DFT results

Crystal & Symmetry & System & lab value & Theory & Remark & Result \\
\hline
Li$_3$PO$_4$ & I$\bar{4}$2m, no. 121 & - & Li3PO4 (Pnma): volume = 9.93 Å³/atom (diffraction) & SevenNet-0 (machine-learned potential) & - & V/N 10 Å3/atom \\
IrCuAl2 & Cmme & - & - & r2SCAN+rVV10 & - & density of states within about 0.2 eV of the Fermi energy 0.074 states/eV per atom \\
Hg$_4$BrCl$_5$I$_2$ & Fmm2, no. 42 & - & - & r2SCAN+D3(BJ) & - & density ρ 5.856 g/cc; average nearest-neighbor distance 2.594 Å; cell length a 8.634 Å; b-axis lattice constant 8.809 Å; cell length c 19.59 Å; average nearest-neighbor distance around Br (CN = 2) 2.621 Å \\
NaK$_2$TlBr$_4$ & Cmmm, no. 65 & - & - & DFT (LDA) & - & V/N 31 Å3/atom \\
LiRuBr6 & R-3 & - & - & hybrid DFT (HSE06) & not the ground state & formation enthalpy -0.6 eV/atom \\
MnHfF$_6$ & Fm$\bar{3}$m, no. 225 & - & - & DFT (r2SCAN) & - & V/N 17 Å3/atom \\
CdSbSe$_3$ & R$\bar{3}$, no. 148 & - & - & rVV10 & - & lowest q = 0 optical phonon frequency ν$_{opt}$ (minus sign if imaginary) 21.24 cm⁻¹ \\
Bi$_2$O$_2$Se & I4/mmm, no. 139 & - & volume = 18.49 Å³/atom (diffraction) & B1WC & - & V/N 18 Å3/atom \\
PtS & P42/m & -4.5% uniaxial strain along [110], other dimensions held & unstrained PtS (P42/mmc): optical gap = 0.8 eV (298 K) & hybrid DFT (HSE06) & - & calculated energy gap 1.2 eV \\
thortveitite-type In$_2$Si$_2$O$_7$ & - & uniaxial [001] strain of -2% & - & DFT (r2SCAN) & - & lowest q = 0 optical phonon frequency ν$_{opt}$ (minus sign if imaginary) 108.3 cm⁻¹ \\
RbAgHfF$_6$ & P312, no. 149 & - & - & hybrid DFT (HSE06) & - & calculated minimum direct energy gap 5.421 eV; VRH shear modulus G 7.38 GPa; Young's modulus E in the Hill approximation 19.64 GPa; elastic tensor component C$_{11}$ 39.13 GPa; elastic tensor component C$_{12}$ 25.65 GPa; elastic tensor component C$_{13}$ 12.46 GPa \\
ZrIrGe & P$\bar{6}$2m, no. 189 & - & - & DFT-PBEsol & - & V/N 16 Å3/atom \\
Ag$_2$PbSiTe$_4$ & I$\bar{4}$2m, no. 121 & - & - & DD-RSH-CAM & - & calculated minimum direct energy gap 1.624 eV \\
HfZrN$_2$ & P$\bar{3}$m1, no. 164 & - & - & HISS & - & density of states within about 0.2 eV of the Fermi energy 0.213 states/eV per atom \\
Ta2BeCo3 & R-3m & - & - & DFT-PBEsol & - & lowest q = 0 optical phonon frequency ν$_{opt}$ (minus sign if imaginary) 59.23 cm⁻¹ \\
ZnAt$_2$ & P$\bar{3}$m1, no. 164 & - & - & PET-MAD-S 1.6+D3(BJ) (machine-learned potential) & - & elastic tensor component C$_{44}$ 8.04 GPa; Poisson's ratio (Voigt–Reuss–Hill average) 0.303 \\
WNi$_2$Ag & P4/mmm, no. 123 & - & - & r2SCAN+rVV10 & - & V/N 13 Å3/atom \\
HRhSe2 & Pmn21 & - & - & rVV10 & - & formation enthalpy -0.2 eV/atom \\
BaMgCu & P4/nmm & - & - & DFT (r2SCAN) & doubtful & c-axis ρ$_e$-ph at 300 K 51.13 μΩ·cm \\
Hg$_3$SbI$_3$ & Pm, no. 6 & - & - & mTASK & - & CBM effective mass 0.09 m_0 \\
Ag2ZnGeS3Se & #8 & - & - & hybrid DFT (HSE06) & without LO-TO splitting & highest optical phonon frequency at Γ 375 cm⁻¹ \\
Y$_2$SiAlC & P4/mmm, no. 123 & - & - & vdW-DF2 & - & formation enthalpy -0.4 eV/atom \\
ZnMoO$_4$ & I4$_1$/a, no. 88 & - & ZnMoO4 (P-1): formation enthalpy = -1139.7 kJ/mol & DFT (LDA) & - & formation enthalpy -1.9 eV/atom \\
Ca$_2$LaC$_2$ & R$\bar{3}$m, no. 166 & - & - & r2SCAN+D3(BJ) & without LO-TO splitting & highest optical phonon frequency at Γ 390 cm⁻¹ \\
SrSe2 & C2/c & - & - & PBE0 & - & calculated energy gap 2.2 eV \\
Ba$_2$RuZnO$_6$ & Fm$\bar{3}$m, no. 225 & - & - & MACE-MPA-0 (machine-learned potential) & not the ground state & incompressibility 118 GPa \\
HfTiV$_2$Ge$_2$ & I4mm, no. 107 & - & - & DFT (LDA) & - & density of states within about 0.4 eV of the Fermi energy 0.633 states/eV per atom \\
In$_2$Ga$_2$SbAs$_3$ & Cm, no. 8 & - & - & HSEsol+SOC & - & CBM effective mass 0.03 m_0 \\
NaTe & P6$_3$/mmc, no. 194 & - & - & r2SCAN+D4 & - & calculated energy gap 0.0 eV \\
InAl$_4$P$_4$As & R3m, no. 160 & uniaxial [1$\bar{1}$00] strain of -2% & - & hybrid DFT (HSE06) & - & calculated energy gap 1.7 eV \\
Rb$_2$NaRhI$_4$Br$_2$ & C2/m, no. 12 & at p = 4 GPa & - & DFT (r2SCAN) & - & mean high-frequency relative permittivity 4.897; n$_{avg}$ (long-wavelength limit, mean over directions) 2.213 \\
AgSc2In & Pmmm & - & - & hybrid DFT (HSE06) & - & calculated energy gap 0.0 eV \\